How well do first-principles methods describe FeTa2O6 (P42/mnm)?

Lattice constant a: calculated: DFT (PBE) 4.833 Å; r2SCAN meta-GGA 4.774 Å; PBE+U 4.823 Å; DFT (PBEsol) 4.779 Å | expt.: 4.75 Å (tapiolite)
Curie-Weiss temperature: calculated: r2SCAN+U -5.8 K | expt.: -8.3 K (roughly, from the magnetic susceptibility, on a single crystal)
Density: calculated: DFT (PBE) 8.02 g/cm³; r2SCAN+rVV10 8.28 g/cm³; r2SCAN meta-GGA 8.21 g/cm³; r2SCAN+U+rVV10 8.21 g/cm³; r2SCAN+U 8.15 g/cm³; DFT (PBEsol) 8.282 g/cm³ | expt.: 7.9 g/cm³ (tapiolite, 298 K); 8.17 g/cm³ (tapiolite (trirutile), calculated from X-ray cell); 7.8 g/cm³ (skogbolite, tetragonal, specific gravity of mineral)